DFT results

orthorhombic Ca2YAu3 (No. 65) by Ziman's formula (on r2SCAN's electron-phonon coupling, with PBEsol's spin-orbit correction) → temperature coefficient of resistivity (TCR) due to electron-phonon scattering at 300 K 0.343 % per K
B20 OsSi by r2SCAN, at 300 K with vibrations → vibrationally corrected r²SCAN volume at 300 K 13.53 Å^3/atom; vs experimental value: volume = 13.22 Å³/atom (diffraction)
TlLuTe2 (R-3m) by r2SCAN+rVV10 → net magnetization 0.0 μB/atom
orthorhombic PrRu2Al10 (No. 63) by r²SCAN → shear modulus G 78 GPa, Young's modulus 193 GPa